Calculated properties

Q: What does DFT (LDA) give for a neutral Cl monovacancy (site 4 of 5) in rhombohedral Li4CuCl5 (R3m) (supercell size: 40 atoms) (remark: doubtful)?
A: The calculated maximum bandgap in the neighbourhood of the Fermi energy is 0.841 eV.

Q: What does DFT-HSE06 give for a S-on-O substitution in tetragonal La3O4At (P4/mmm) (1/16 substitution)?
A: The calculated maximum bandgap in the neighbourhood of the Fermi energy is 3.091 eV and the calculated energy separation between the highest filled and lowest empty states is 3.091 eV.

Q: What does DD-r2SCANH give for a Rh-on-Be substitution in cubic beryllium telluride (BeTe) (F-43m) (1/27 substitution) (remark: doubtful)?
A: The calculated maximum bandgap in the neighbourhood of the Fermi energy is 1.256 eV.
Experiment gives undoped BeTe (F-43m) a band gap of 2.8 eV.

Task: estimate the DFT-HSE06 result for a Sb-on-Pb substitution (next to 5 S and 1 Se) in tetragonal Pb3S2Se (P4/mmm) (1/12 substitution).
Answer: calculated maximum bandgap in the neighbourhood of the Fermi energy 0.459 eV and calculated energy separation between the highest filled and lowest empty states 0.000 eV

Task: estimate the SCAN0 result for a neutral Ca self-interstitial in monoclinic K2CaSn2S4 (C2/m) (supercell size: 27 atoms).
Answer: calculated maximum bandgap in the neighbourhood of the Fermi energy 2.593 eV and calculated energy separation between the highest filled and lowest empty states 2.593 eV

Task: estimate the DFT-HSE06 result for a Sn-on-Bi substitution in orthorhombic Cs4Au2AsBi (Amm2) (1/4 substitution).
Answer: calculated maximum bandgap in the neighbourhood of the Fermi energy 0.731 eV, calculated energy separation between the highest filled and lowest empty states 0.731 eV, total spin moment m_s of the cell 1 Bohr magnetons and maximum spin magnetic moment on a single atom 0.198 Bohr magnetons

Task: estimate the DFT-HSE06 result for N substituting for O in K2LaO6I (Fm-3m) (4.17% N) (remark: doubtful: the cells may be in different spin or electronic states, so their differences needn't come from the stated change).
Answer: calculated maximum bandgap in the neighbourhood of the Fermi energy 2.294 eV and calculated energy separation between the highest filled and lowest empty states 2.294 eV

Task: estimate the TASK result for an In-on-B substitution in rhombohedral SrB2PtO6 (R-3) (1/8 substitution).
Answer: calculated maximum bandgap in the neighbourhood of the Fermi energy 2.526 eV and calculated energy separation between the highest filled and lowest empty states 2.526 eV

Task: estimate the DFT-HSE06 result for monoclinic RbIn5S8 (C2/m).
Answer: calculated maximum bandgap in the neighbourhood of the Fermi energy 2.372 eV and calculated energy separation between the highest filled and lowest empty states 2.372 eV

Task: estimate the DFT-HSE06 result for an As-on-Sn substitution (2-fold site) in orthorhombic CaSn2O4 (Imma) (doped with 25% arsenic).
Answer: calculated maximum bandgap in the neighbourhood of the Fermi energy 1.669 eV, calculated energy separation between the highest filled and lowest empty states 1.669 eV, total spin moment m_s of the cell 1 Bohr magnetons and maximum spin magnetic moment on a single atom 0.198 Bohr magnetons

Task: estimate the DFT-HSE06 result for rhombohedral BaSrBiSbO6 (R3).
Answer: calculated maximum bandgap in the neighbourhood of the Fermi energy 3.102 eV and calculated energy separation between the highest filled and lowest empty states 3.102 eV

Q: What does DFT-r2SCAN give for S substituting for O in delafossite CuGaO2 (R-3m) (3.12% S)?
A: The calculated maximum bandgap in the neighbourhood of the Fermi energy is 1.296 eV and the calculated energy separation between the highest filled and lowest empty states is 1.296 eV.
Measurements on undoped CuGaO2 (R-3m) find a band gap of 2.55 eV (powder, optical absorption).

Task: estimate the GW (G0W0 from r2SCAN) result for Ga5AlNP5 (Pm).
Answer: calculated maximum bandgap in the neighbourhood of the Fermi energy 1.155 eV and calculated energy separation between the highest filled and lowest empty states 1.155 eV

Q: What does DFT-HSE06 give for trigonal In2Al4P5Sb (P3m1)?
A: The calculated maximum bandgap in the neighbourhood of the Fermi energy is 0.998 eV and the calculated energy separation between the highest filled and lowest empty states is 0.998 eV.

Q: What does DFT-HSE06 give for an Au-on-Si substitution in stannite Cu2ZnSiTe4 (1/4 substitution)?
A: The calculated maximum bandgap in the neighbourhood of the Fermi energy is 0.499 eV and the calculated energy separation between the highest filled and lowest empty states is 0.000 eV.
In experiments on undoped Cu2ZnSiTe4 (stannite, I-42m), the band gap is 1.47 eV (300 K, direct).

Q: What does M06 give for a Ge-on-Si substitution in tetragonal hafnium silicate (HfSiO4) (I41/amd) (1/8 substitution)?
A: The calculated maximum bandgap in the neighbourhood of the Fermi energy is 7.894 eV and the calculated energy separation between the highest filled and lowest empty states is 7.894 eV.
Experimentally, undoped HfSiO4 (amorphous) has a band gap of 6.0 eV.

Task: estimate the DFT-HSE06 result for a Pt-on-Si substitution (6-fold site) in hexagonal BaSi4O9 (P-6c2) (1/8 substitution).
Answer: calculated maximum bandgap in the neighbourhood of the Fermi energy 5.027 eV and calculated energy separation between the highest filled and lowest empty states 5.027 eV

Q: What does DFT-PBEsol give for a Sb-on-Se substitution (site 2 of 3) in hexagonal Y3CuSiSe7 (P63) (1/14 substitution)?
A: The calculated maximum bandgap in the neighbourhood of the Fermi energy is 0.896 eV and the calculated energy separation between the highest filled and lowest empty states is 0.000 eV.

Q: What does r2SCAN0 give for monoclinic Rb4IrO4 (C2/m)?
A: The calculated maximum bandgap in the neighbourhood of the Fermi energy is 3.490 eV, the calculated energy separation between the highest filled and lowest empty states is 3.490 eV and the maximum spin magnetic moment on a single atom is 1.483 Bohr magnetons.

Task: estimate the DD-PBE0 result for Cs2HgI4 (P21).
Answer: calculated maximum bandgap in the neighbourhood of the Fermi energy 3.881 eV and calculated energy separation between the highest filled and lowest empty states 3.881 eV

Q: What does DFT-HSE06 give for a neutral interstitial Cu atom in monoclinic Sn2Ge3Te5 (Cm) (supercell size: 40 atoms)?
A: The calculated maximum bandgap in the neighbourhood of the Fermi energy is 0.506 eV and the calculated energy separation between the highest filled and lowest empty states is 0.000 eV.

Q: What does DD-r2SCANH give for Cd3B2O6 (P-1)?
A: The calculated maximum bandgap in the neighbourhood of the Fermi energy is 4.780 eV and the calculated energy separation between the highest filled and lowest empty states is 4.780 eV.

Task: estimate the DFT-HSE06 result for rhombohedral La2ZnVO6 (R-3) (remark: doubtful).
Answer: calculated maximum bandgap in the neighbourhood of the Fermi energy 2.770 eV

Task: estimate the DFT-HSE06 result for a Pd-on-Ti substitution in anatase titanium dioxide (I41/amd) (doped with 10% palladium).
Answer: calculated maximum bandgap in the neighbourhood of the Fermi energy 3.318 eV and calculated energy separation between the highest filled and lowest empty states 3.318 eV
In the lab, undoped TiO2 (I41/amd) shows an optical gap of 3.2 eV (the edge, not the first allowed direct transition, at room temperature, by optical absorption).

Q: What does mTASK give for Ge substituting for Si in ilmenite-type ZnSiO3 (R-3) (1 in 8)?
A: The calculated maximum bandgap in the neighbourhood of the Fermi energy is 5.668 eV and the calculated energy separation between the highest filled and lowest empty states is 5.668 eV.

Q: What does EV93 give for a Be-on-Mg substitution (site 1 of 2) in rhombohedral MgBiO3 (R3) (1/8 substitution) (remark: doubtful)?
A: The calculated maximum bandgap in the neighbourhood of the Fermi energy is 1.119 eV.

Task: estimate the mBJ result for an Y-on-Sc substitution in hexagonal lutetium scandate (LuScO3) (P63/mmc) (1/6 substitution).
Answer: calculated maximum bandgap in the neighbourhood of the Fermi energy 4.303 eV and calculated energy separation between the highest filled and lowest empty states 4.303 eV

Q: What does N12-SX give for a Se-on-Mo substitution in wolframite-type zinc molybdate (1/4 substitution)?
A: The calculated maximum bandgap in the neighbourhood of the Fermi energy is 3.425 eV and the calculated energy separation between the highest filled and lowest empty states is 3.425 eV.
Measurements on undoped ZnMoO4 (P2/c) find a band gap of 3.17 eV (powder, diffuse reflectance).

Q: What does HISS give for a Ni-on-C substitution in orthorhombic Si2CN4 (Aea2) (doped with 25% nickel)?
A: The calculated maximum bandgap in the neighbourhood of the Fermi energy is 3.131 eV and the calculated energy separation between the highest filled and lowest empty states is 2.880 eV.

Q: What does OFR2 give for an Al-on-Ge substitution (site 2 of 2) in rhombohedral Ge2ZrTiO6 (R3m) (1/6 substitution) (remark: doubtful)?
A: The calculated maximum bandgap in the neighbourhood of the Fermi energy is 0.949 eV.

Task: estimate the DFT-HSE06 result for a Ta-on-Zn substitution in ilmenite-type zinc metagermanate (R-3) (1/8 substitution).
Answer: calculated maximum bandgap in the neighbourhood of the Fermi energy 2.238 eV and calculated energy separation between the highest filled and lowest empty states 0.000 eV

Q: What does DD-RSH-CAM give for a neutral Cu monovacancy in tetragonal CsNa2CuO2 (I4/mmm) (supercell size: 30 atoms)?
A: The calculated maximum bandgap in the neighbourhood of the Fermi energy is 2.423 eV, the calculated energy separation between the highest filled and lowest empty states is 0.777 eV, the total spin moment m_s of the cell is 1 Bohr magnetons and the maximum spin magnetic moment on a single atom is 0.561 Bohr magnetons.